First-principles data

Within DFT (r2SCAN), O4S3Sm4 in Amm2 is found to have an ε(0) of 16.
BTON (BaTaO2N) in P4mm was studied in DFT (r2SCAN), where its ε(0) equals 33. As measured, BaTaO2N (alloy, Pm-3m) has a static permittivity of 220 (film, low-frequency dielectric measurement).